Compound	Symmetry	System	Functional	Remark	Result	experiment
BaAl2S4	Fdd2	start: HSE06	G₀W₀@HSE06	-	minimum direct energy gap Eg from HSE06-based G₀W₀ 5.25 eV; Eg^dir − Eg (HSE06+G0W0) 0.00 eV	BaAl2S4 (cubic, Pa-3): band gap = 4.1 eV
Rb2Au3Tl	Pmma, orthorhombic	-	DFT (PBE)	-	cell volume per atom 31 Å³ per atom	volume = 28.76 Å³/atom (293 K, diffraction)
Ni9Fe4O15	P3	-	r2SCAN+U	-	magnetic moment per atom 0.0 μ_B/atom	-
K2AuBi	Cmcm, orthorhombic	-	DFT (PBE)	-	magnetic moment per atom 0.0 μ_B/atom	-
Cs2AgICl6	I4/mmm	-	DD-r2SCANH with spin-orbit coupling	-	DD-r²SCANH Eg(min. direct) − Eg(fundamental) 0.07 eV	-
LiMoF4	P2/m	-	r2SCAN+U	-	calculated direct gap Eg^dir 4.31 eV	-
Sr3RuN3	P63/m, hexagonal	-	r2SCAN meta-GGA	-	largest site-resolved magnetic moment 0.69 μB; volume magnetization μ0M 0.00 T; magnitude of the spin polarization at the Fermi level 0.0 %; energetic preference for ferromagnetism over the lowest-lying alternative ordering -26 meV per magnetic atom	-
LiTl9Mn3F24	Pmm2, orthorhombic	-	r2SCAN+U	-	magnetic moment per atom 0.0 μ_B/atom	-
TlMo3S3	P63/m, hexagonal	-	r2SCAN meta-GGA	-	magnetic moment per atom 0.0 μ_B/atom	-
LiI	P63/mmc	-	r2SCAN meta-GGA	-	G 12 GPa; elastic modulus 30 GPa	LiI (NaCl structure, Fm-3m): Young's modulus = 27.45 GPa (polycrystal, 298 K, Voigt-Reuss-Hill average of single-crystal constants, from single-crystal elastic constants); LiI (rock salt, Fm-3m): shear modulus = 10.89 GPa (single crystal, 295 K, Hill average of single-crystal constants, ultrasonic pulse)
AlCr3O6	C2, monoclinic	-	r2SCAN+U	-	calculated direct gap Eg^dir 3.31 eV	-
Ba2SbBSe5	C2, monoclinic	gap: HSE06, wavelength: 589, thickness: 500	r2SCAN+rVV10 with independent particles and HSE06's gap, where absorption reaches 1 per μm	by direct transitions alone, 0.34 eV above the indirect gap	photon energy at which the absorption coefficient reaches 1 μm⁻¹ 2.55 eV	-
RbNaCdTe2	P3m1, trigonal	-	HSEsol	-	ΔHf -0.9 eV per atom	-
vacancy-ordered double perovskite Rb2TeI6	P4/mnc, tetragonal	-	r2SCAN meta-GGA	-	cell volume per atom 45 Å³ per atom	-
Ti2AlB2	P-6m2, hexagonal	-	DFT (PBE)	-	ΔHf -0.8 eV per atom	-
Mn4Rh4C	P4/mmm	-	DFT (PBE)	-	largest site-resolved magnetic moment 2.99 μB; volume magnetization μ0M 0.00 T; magnitude of the spin polarization at the Fermi level 0.0 %; energetic preference for ferromagnetism over the lowest-lying alternative ordering -164 meV per magnetic atom	-
BaNiH3	P63/mmc, hexagonal	-	r2SCAN meta-GGA	-	largest site-resolved magnetic moment 0.34 μB; volume magnetization μ0M 0.00 T; magnitude of the spin polarization at the Fermi level 0.0 %; energetic preference for ferromagnetism over the lowest-lying alternative ordering -4 meV per magnetic atom	-
CoPd3	P63/mmc, hexagonal	-	r2SCAN meta-GGA	-	crystallographic density Dx 11.08 g/cc; energy relative to the most stable decomposition products 55 meV/atom; crystal binding energy relative to isolated atoms 4.22 eV per atom; electronic density of states at the Fermi level N(EF) 1.14 per eV per atom	-
NaCrF6	R-3, rhombohedral	-	r2SCAN meta-GGA	-	crystallographic density Dx 2.87 g/cc; energy relative to the most stable decomposition products -29 meV/atom; crystal binding energy relative to isolated atoms 3.86 eV per atom	-
ordered GaSe0.5S0.5	R3m, rhombohedral	-	r2SCAN+D4	-	magnetic moment per atom 0.0 μ_B/atom	-
Pt5Si2	R-3m, rhombohedral	-	r2SCAN meta-GGA	-	cell volume per atom 16 Å³ per atom	-
Mn3Fe2Co	P3m1, trigonal	-	r2SCAN meta-GGA	-	ΔHf 0.0 eV per atom	-
Co3O4	C2/m, monoclinic	-	r2SCAN+U+rVV10	the magnetic order is undecided	magnetic moment per atom 0.0 μ_B/atom	-
Cs2CdSe2	Ibam, orthorhombic	-	HSE06 hybrid DFT	-	calculated bandgap energy 3.0 eV	-
RbAgHfTe3	P21/m, monoclinic	-	DFT (PBE)	-	ΔHf -0.8 eV per atom	-
Sr2BN2(N3)	R-3m, rhombohedral	-	HSE06 hybrid DFT	-	calculated bandgap energy 3.3 eV	-
AcAg2BS4	I-42m, tetragonal	-	DFT (PBE)	-	crystallographic density Dx 5.93 g/cc; energy relative to the most stable decomposition products 23 meV/atom; crystal binding energy relative to isolated atoms 4.26 eV per atom	-
Rb2PtSe2	Immm, orthorhombic	-	r2SCAN+rVV10	-	crystallographic density Dx 6.06 g/cc; energy relative to the most stable decomposition products -94 meV/atom; crystal binding energy relative to isolated atoms 3.69 eV per atom	-
BiBO3	R3m, rhombohedral	-	optB86b-vdW	-	ΔHf -1.9 eV per atom	-
NaLiMg2F6	Immm, orthorhombic	-	HSE06 hybrid DFT	-	calculated direct gap Eg^dir 9.47 eV	-
LaY2Pd	Pnma, orthorhombic	-	DFT (PBE)	-	ΔHf -0.5 eV per atom	-
MnRuOCl4	C2/m, monoclinic	-	r2SCAN+U	-	largest site-resolved magnetic moment 4.39 μB; volume magnetization μ0M 0.00 T; energetic preference for ferromagnetism over the lowest-lying alternative ordering -31 meV per magnetic atom	-